First-principles data

zirconium rhodium antimonide (Zr10RhSb5) (space group I422, #97) | DFT-r2SCAN | bulk modulus K 123 GPa
barium tungsten oxide (BaW2O6) (space group Cmcm, #63) | r2SCANh | crystallographic density D_x 7.94 g/cc | E_hull (compound itself excluded from the hull) 56 meV/atom
intermetallic Au2ZnAl2 (space group P-3m1, #164) | DFT-r2SCAN | crystallographic density D_x 9.87 g/cc | E_hull (compound itself excluded from the hull) 21 meV/atom | E_coh per atom 3.46 eV per atom | electronic DOS g(E_F) 0.26 per eV per atom
scandium rhodium germanide (Sc4Rh7Ge6) (space group Im-3m, #229) | DFT-r2SCAN | formation energy -1.0 eV per atom
scandium rhenium silicide (ScReSi) (space group Pnma, #62) | DFT-r2SCAN | ratio of the two largest principal plasma energies (smaller/larger) 0.98 | solar absorption efficiency of a flat surface 49 % | luminous transmittance in daylight (10 nm film) 22 % | localized surface plasmon resonance quality factor −ε_1/ε_2 at 633 nm 0.00 | R at 633 nm 48 % | polarization-dependent reflectance difference (633 nm) 8 points
intermetallic Mn2Ir (space group Cmmm, #65) | DFT-r2SCAN | crystallographic density D_x 12.13 g/cc | E_hull (compound itself excluded from the hull) -21 meV/atom | E_coh per atom 4.95 eV per atom | electronic DOS g(E_F) 0.26 per eV per atom
silver mercury tin telluride (Ag2HgSnTe4) (space group I-42m, #121), temperature: 300 | DFT-HSE06 | Γ_4ph/Γ_total of heat-carrying modes (300 K, BTE, HSE06) 31.5 % | phonon mean free path at 50% cumulative lattice thermal conductivity at room temperature (BTE, HSE06) 87.2 nm
Te-I, (02-21) surface | r2SCAN+rVV10 | E_surf 0.3 J/m^2
intermetallic Nb3Pd (space group Cmmm, #65) | DFT-r2SCAN | formation energy -0.2 eV per atom
Ag2HgGeTeS3 (space group Cm) | DFT-HSE06 | theoretical VBM–CBM gap 0.8 eV
rock-salt BaTe (space group Fm-3m) | DFT-HSE06 | volume 44 Å^3/atom; vs observed: volume 42.62 Å³/atom (diffraction)
bismuth telluride (Bi2Te) (space group P-3m1, #164) | HSE06+D3 | volume 33 Å^3/atom
titanium tin oxide (TiSn3O8) (space group Immm, #71) | r2SCAN+rVV10 | volume 12 Å^3/atom
barium magnesium arsenide (BaMg5As4) (space group P-3m1, #164) | r2SCAN+rVV10 | volume 24 Å^3/atom
SnSi3Te4 (space group R3m) | Boltzmann equation in r2SCAN+rVV10 | relative coherence contribution to the lattice thermal conductivity at room temperature (BTE, r2SCAN) 8.67 % | maximum-to-minimum directional phonon thermal conductivity ratio at room temperature from vdW-corrected r²SCAN 1.16 | lattice thermal conductivity along the least conductive direction at room temperature (dispersion-corrected r2SCAN) 2.08 W/(m K) | mean relative phonon linewidth at room temperature (dispersion-corrected r2SCAN) 3.5 % | lattice thermal conductivity (κ_xx + κ_yy + κ_zz)/3 at room temperature (r2SCAN, BTE) 2.30 W/(m K)
potassium iron oxide (K3FeO3) (space group C2/m, #12) | DFT-r2SCAN | rigidity modulus 19 GPa | E 49 GPa